Simulation summary

* Ba2O6SnTi in Amm2, neutral Sn on the Ti site, 40-atom supercell, elemental reference states: WC (remark: doubtful: it includes the strain energy of another functional's geometry) formation energy E_f 5.36 eV
* SSe5SnTaZr, two-dimensional crystal: PBE calculated band-gap energy 0.00 eV
* corundum-type titanium(III) oxide: BLYP (remark: doubtful) electronic density of states near the Fermi level (within about 0.4 eV) 0.473 states/eV per atom
* BiSbSeTe2, Sn substitutional on Bi in a sheet, 1 of 4 replaced: r²SCAN calculated largest gap near EF 0.577 eV, calculated HOMO-LUMO gap 0.000 eV
* Ge2NiPd in Pmn21: PBEsol electronic density of states near the Fermi level (within about 0.2 eV) 0.263 states/eV per atom
* NdB6 in Pm-3m, (110) surface, 5.8 Å film: PBEsol specific surface energy 3.05 J m-2
* hexagonal cesium cadmium bromide: PET-OMat-S (machine-learned potential) formation energy -1.41 eV/atom; vs measured: formation enthalpy -743 kJ/mol (powder, 298.1 K, solution calorimetry)
* CuPt-type As2GaIn: HSE03 calculated smallest direct gap 0.339 eV; vs measured: Ga0.5In0.5As (alloy, F-43m): band gap 0.75 eV
* SiSn in P3m1: PBEsol lattice parameter along the a axis 4.200 Å, c 10.51 Å
* indium nitride, (10-10) surface slab, about 12 Å thick, with gallium in place of the outermost indium: PBE IP 5.38 eV
* vacancy-ordered double perovskite cesium platinum iodide: r²SCAN lattice parameter along the a axis 11.57 Å; vs measured: a = 11.361 Å (diffraction)
* aluminum nitride (110) in F-43m, film thickness 6.2 Å: SCAN (remark: doubtful: it includes the strain energy of another functional's geometry) specific surface energy 2.47 J m-2